First-principles data

DFT-PBE predicts that 3R-CuLaO2 has a lowest ω_opt(Γ) (< 0 if imaginary) of 108.0 cm-1, an ε∞ (isotropic average) of 4.759, an orientationally averaged refractive index in the long-wavelength limit of 2.182 and a birefringence (ne − no) of -0.104.
PBE+D3(BJ) gives monoclinic Sn4S3Se5 in Cm, monoclinic (Cm order with 33% unlike pairs) a cell volume per atom of 24.4 Å³ per atom.
DFT-PBEsol predicts that tetragonal CoNiSr2O6 in P4/mmm, tetragonal (-2.4% biaxial strain in the (100) plane) has a magnetization M of 0.35 μ_B/atom.
PBE+D3(BJ) gives zinc-blende GaAs in F-43m a cell volume per atom of 23.2 Å³ per atom. Experiment gives it a volume of 22.59 Å³/atom (diffraction).
DFT-r2SCAN predicts that maricite MnNaPO4 in Pnma, orthorhombic (-1.5% biaxial strain in the (100) plane) (remark: not the ground state) has a maximum first-shell bond length around phosphorus of 1.556 Å and an εzz (z normal to the (100) plane) of 1.609 %.
DFT-PBE predicts that tetragonal GaYN2 in I4_1/amd, tetragonal has a cell volume per atom of 12.7 Å³ per atom.
DFT-PBEsol gives Ruddlesden-Popper Sr2ZrO4 in I4/mmm (-4.5% biaxial strain in the (001) plane, other dimensions held) (remark: doubtful) a me* of 0.47 m_0.
WC gives rhombohedral BaGeF6 in R-3m, rhombohedral (+2.4% biaxial strain in the (0001) plane) (remark: without LO-TO splitting) a highest optical phonon frequency at Γ of 566 cm-1.
RPBE predicts that hexagonal WHfN2 in P-6m2, hexagonal has a DOS within ~0.2 eV of EF of 0.315 states/eV per atom and an average band velocity magnitude at EF of 2.749 10⁵ m/s.
SevenNet-l3i5 (machine-learned potential) predicts that InAlN2 in P3m1 has a cell volume per atom of 13.3 Å³ per atom.
PET-OMAD-S (machine-learned potential) gives trigonal GeSiO4 in P-3m1, trigonal (at 2 GPa) a cell volume per atom of 18.6 Å³ per atom.
PBEsol+D3(BJ)-ATM gives Ti2CSe2 in I4/mmm (at 6 GPa) (remark: doubtful) a DOS within ~0.2 eV of EF of 0.381 states/eV per atom.
DFT-PBEsol gives Ge7Si9 in Pm (-1.2% biaxial strain in the (010) plane) (remark: doubtful: the gap is so narrow that the bands may be inverted) a mh* (harmonic average over directions) of 0.174 m_0.
GW (G₀W₀@PBE) predicts that 6H-SiC in P63mc (started as P63mc (form 2)) has a computed bandgap energy of 2.90 eV. Measurements on it find a band gap of 3.02 eV (6-layer polytype, optical).
PET-OMat-S (machine-learned potential) gives a two-dimensional (2D) nanosheet of Ti2N2FBr (+1.5% biaxial strain in its plane) a ΔE vs. the undeformed cell of 5.986 meV per atom and an average in-plane stress (tensile positive) of 2.910 N/m.
DFT-PBE predicts that monoclinic Cs2ClBr in C2/m, monoclinic (+0.8% biaxial strain in the (001) plane) has an a-axis lattice constant of 17.09 Å, a unit-cell parameter b of 5.153 Å, a length of lattice vector c of 8.806 Å, a theoretical density of 3.312 g/cc, an average distance from each atom to its closest neighbor of 3.595 Å and a shortest Br nearest-neighbour distance of 3.632 Å.
DFT-PBEsol predicts that 6H-Ta2Ba4O9 in P6_3/m, hexagonal (-1.2% biaxial strain in the (0001) plane) has a computed lowest direct bandgap of 4.145 eV.
DFT-PBE gives trigonal AlCu7Ag8 in P3m1, trigonal (+1.5% uniaxial strain along [11-20]) an a-axis lattice constant of 2.812 Å, a length of lattice vector c of 35.46 Å, a theoretical density of 9.025 g/cc, an average distance from each atom to its closest neighbor of 2.685 Å, a shortest Al nearest-neighbour distance of 2.550 Å and a maximum first-shell bond length around aluminum of 2.861 Å.
MACE-MPA-0 (machine-learned potential) gives cubic PdSi in F-43m, cubic (at 12 GPa) (remark: without LO-TO splitting) a highest optical phonon frequency at Γ of 359 cm-1.
r2SCAN+D4 predicts that thenardite (Na2SO4) has a me* of 0.52 m_0.
LAK gives L12 Ga3Sc a DOS within ~0.2 eV of EF of 0.418 states/eV per atom.
DFT (LDA) gives orthorhombic WCrB2 in Amm2, orthorhombic a computed bandgap energy of 0.00 eV.
PET-OMat-S+D3(BJ) (machine-learned potential) predicts that monoclinic Sb2Se3 in C2/m, monoclinic has a cell volume per atom of 26.7 Å³ per atom. Experiment gives Sb2Se3 (Pnma) a volume of 26.92 Å³/atom (diffraction).
PBE+U predicts that Mn2Se3O8 in C2/c has a magnetization M of 0.00 μ_B/atom.
DFT (LDA) gives monoclinic MnCdSe2 in Cm, monoclinic (+1.6% biaxial strain in the (010) plane) a mh* (harmonic average over directions) of 0.961 m_0 and a maximum spin magnetic moment on a single atom of 4.556 Bohr magnetons.
DFT-PBEsol predicts that rhombohedral BiLi2SbO6 in R3, rhombohedral (+0.8% biaxial strain in the (0001) plane) has an a-axis lattice constant of 5.395 Å, a length of lattice vector c of 14.36 Å, a theoretical density of 6.065 g/cc, an average distance from each atom to its closest neighbor of 2.040 Å, a shortest O nearest-neighbour distance of 1.996 Å and a maximum first-shell bond length around oxygen of 2.378 Å.
DFT-PBEsol predicts that rhombohedral Ti4CaP6O24 in R-3, rhombohedral (+2.25% uniaxial strain along [0001], other dimensions held) has a ΔE vs. the undeformed cell of 2.574 meV per atom and a stress along the uniaxial loading direction (positive for tension) of 3.324 GPa.
DFT-PBE gives tetragonal SnGe3 in P-4m2, tetragonal (P-4m2 order) an a-axis lattice constant of 4.229 Å, a length of lattice vector c of 6.014 Å, a theoretical density of 5.195 g/cc and an average distance from each atom to its closest neighbor of 2.566 Å.
DFT-r2SCAN gives body-centered cubic Rb a K0 of 3 GPa. In experiments on it, the bulk modulus is 2.66 GPa (298 K).
DFT-PBEsol predicts that a sheet of PtTe2 (+1% biaxial strain in its plane) has an average distance from each atom to its closest neighbor of 2.682 Å, a vertical height h between the lowest and highest atoms of 2.714 Å, a shortest Pt nearest-neighbour distance of 2.682 Å and a maximum first-shell bond length around platinum of 2.682 Å.
DFT-PBE gives orthorhombic Zr2Ag in Cmmm, orthorhombic an a-axis lattice constant of 4.343 Å, a unit-cell parameter b of 13.28 Å, a length of lattice vector c of 4.370 Å, a theoretical density of 7.654 g/cc, an average distance from each atom to its closest neighbor of 3.031 Å and a shortest interatomic distance involving Ag of 2.985 Å.
PBE+D3(BJ) predicts that trigonal ZrSSe in P3m1, trigonal has a K0 of 36 GPa.